Within SevenNet-0 (machine-learned potential), Sr₂IrO₃ [Immm] (keeping the Ba₂IrO₃ lattice) (remark: without LO-TO splitting) is found to have a highest zone-center phonon frequency of 453 cm⁻¹.
Within DFT (PBEsol), ZrGeO₄ [I4₁/a] ((100) plane strained biaxially by +0.8%) (remark: without LO-TO splitting) is found to have a highest zone-center phonon frequency of 759 cm⁻¹. In the lab, unstrained ZrGeO4 (I41/a) shows a highest zone-centre phonon of 802 cm⁻¹ (powder, Raman spectroscopy).
Within PET-MAD-S 1.6 (machine-learned potential), TaNbWSi₆ [P2] is found to have a lowest optical phonon at the zone centre (negative if imaginary) of 150.4 cm⁻¹.
Y₄As₃Sb [Cmmm] was studied in DFT (PBEsol), where its volume equals 25 Å³ per atom.